Computed values

Q: What does PET-OMat-S (machine-learned potential) give for AlZnV4C2 (space group P-6m2)?
A: The compression modulus is 155 GPa.

Q: What does r²SCAN give for a Ca substitutional on La in Bi5TiLa3 (space group P63/mcm) (1/12 substitution)?
A: The substitutional energy is 0.76 eV.

Task: estimate the GGA-PBEsol result for Nb2TaSi2 (space group P4/mbm).
Answer: average DOS within approximately ±0.4 eV of the Fermi level 0.557 states/eV per atom

Q: What does HSE give for ZnSe(010) surface (space group Pmmn) (slab thickness = 18.4 Å)?
A: The IP is 6.21 eV.
When ZnSe (phase not stated) is measured, the ionisation energy is 6.82 eV (photothreshold).

Task: estimate the GGA-PBEsol result for Cu6Sr2As5 (space group I4/mmm).
Answer: volume per atom 17.4 Å³ per atom

Q: What does r²SCAN give for V substituting for Sc (site 3 of 3) in B-type Sc2O3 (space group C2/m) (1 in 12)?
A: The substitutional energy is 3.02 eV.

Task: estimate the BEEF-vdW result for a (110) film of SnIrHf (≈9 Å thick, Ir → Ru substitution at the outermost Ir sites).
Answer: average DOS within approximately ±0.2 eV of the Fermi level 0.868 states/eV per atom

Task: estimate the HISS result for CrSr2BaF8(110) surface (space group P-1) (slab thickness = 7.1 Å).
Answer: IP 7.00 eV

Q: What does GGA-PBEsol give for Pb3S2Br2 (space group C2/m)?
A: The min. optical phonon freq. at Γ (imag. as negative) is 41.77 1/cm.

Task: estimate the GGA-PBEsol result for Al4NiCo2Rh(10-10) surface (space group R-3m) (slab thickness = 5.9 Å).
Answer: average DOS within approximately ±0.2 eV of the Fermi level 0.432 states/eV per atom and largest on-site spin moment 0.001 μB

Q: What does GGA-PBEsol give for Zn5MgO6(100) surface (space group C2/m) (slab thickness = 6.4 Å)?
A: The electron affinity χ is 4.21 eV.

Q: What does r2SCAN+SOC give for BiPdYb (space group F-43m)?
A: The volume per atom is 25.0 Å³ per atom.

Task: estimate the r²SCAN result for a Zr substitutional on Sr in Al9Y2Sr (space group R-3m) (1/4 substitution).
Answer: substitutional energy 0.60 eV

Q: What does r²SCAN give for Ga4PdLa (space group Cmcm)?
A: The average DOS within approximately ±0.4 eV of the Fermi level is 0.307 states/eV per atom.

Q: What does DFT-LDA give for 2H-WS2 (space group P63/mmc)?
A: The calculated E_g is 0.98 eV.
When it is measured, the band gap is 1.4 eV (bulk, indirect).

Q: What does LAK give for HfCa6Se2S6 (space group Fm-3m) (remark: doubtful: it includes the strain energy of another functional's geometry)?
A: The formation enthalpy is -2.26 eV/atom.

Q: What does vdW-DF-cx give for InAg3Mg2 (space group P-3m1)?
A: The calculated E_g is 0.00 eV.

Q: What does HSE give for CaH4SeO6 (space group C2/c)?
A: The calculated largest eigenvalue gap in the neighborhood of the Fermi level is 6.420 eV and the calculated E_gap (HOMO-LUMO) is 6.420 eV.

Q: What does rigid-ion Morse (force field) give for TiZrMg2O6 (space group P21/c)?
A: The elastic Debye temperature θ_D is 713.3 K.

Task: estimate the DFT-LDA result for a sheet of RhSbSe4 (space group C2/m) (layer count 4).
Answer: IP 5.60 eV

Q: What does vdW-DF2 give for the (001) surface of La4RuAu (space group C2/c) (12.2 Å film)?
A: The work function φ is 2.09 eV.

Task: estimate the MS1 result for HfZrCTe (space group P-3m1).
Answer: average DOS within approximately ±0.2 eV of the Fermi level 0.219 states/eV per atom

Task: estimate the r²SCAN result for a Pb substitutional on Ba in ZnLa2BaO5 (space group I4/mcm) (1/4 substitution).
Answer: substitutional energy 4.21 eV

Task: estimate the r2SCAN+D3(BJ) result for a sheet of Hf3S4Te2 (space group C2/m) (1L nanosheet).
Answer: calculated E_g 0.00 eV

Q: What does HISS give for Al4CuAg(11-20) surface (space group P3m1) (slab thickness = 8.5 Å)?
A: The calculated E_g is 0.00 eV.

Q: What does CAM-B3LYP give for Cs2IBr3 (space group Cm)?
A: The compression modulus is 6 GPa.

Task: estimate the GGA-PBEsol result for Mn5Ge (space group Cmmm) (remark: doubtful).
Answer: volume per atom 11.1 Å³ per atom

Q: What does GGA-PBEsol give for Ta substituting for Ti in Ti2CoPd (space group P4/mmm) (1 in 16) (remark: doubtful)?
A: The net magnetic moment of the simulation cell (spin only) is 2.2 μB.

Q: What does HSE06+BSE give for SiGeO4 (space group I-4)?
A: The binding energy of the lowest zero-momentum exciton is 1.474 eV, the reflectance (589 nm) is 5.537 % and the optical constant n at 589 nm is 1.615.

Task: estimate the r²SCAN result for Pd3In (space group Pmmn).
Answer: formation enthalpy -0.49 eV/atom
In experiments on Pd3In (I4/mmm), the formation enthalpy is -0.5509 eV/atom (powder, 320 K, liquid-tin solution calorimetry).

Q: What does r²SCAN give for a neutral missing O atom (next to 4 Ni and 2 Zn) in ZnNi4O5 (space group C2/m) (30 atoms per supercell) (remark: not the ground state)?
A: The net magnetic moment of the simulation cell (spin only) is 22.07 μB and the largest on-site spin moment is 1.681 μB.

Task: estimate the MACE-MPA-0 (machine-learned potential) result for the (100) surface of CaZn2GaAl (space group Imm2) (10.2 Å film).
Answer: surface energy per unit area 0.91 J/m2